Computed values

formula  symmetry  case  method  V/N [Å³/atom]  measured
CuAl2  Immm, no. 71  -  r2SCAN-L  14.2  CuAl2 (I4/mcm): volume = 14.96 Å³/atom (diffraction)
Mg2HgZn3S6  P3m1, no. 156  -  DFT-PBEsol  21.3  -
ordered Ga2.5Al0.5NP2  P3m1, no. 156  -  DFT-PBEsol  17.1  -
La4Sc  R-3m  at 2 GPa  HSE03  33.3  -